First-principles data

With GGA-PBEsol, we obtain for cubic K2TlScBr6 [Fm-3m] (at a pressure of 2 GPa) a volume of 33.9 Å^3/atom. Experimentally, Ge (Fd-3m) has a volume of 22.63 Å³/atom (diffraction). With RPBE, we obtain for hexagonal-diamond Ge [P63/mmc] a volume of 24.6 Å^3/atom.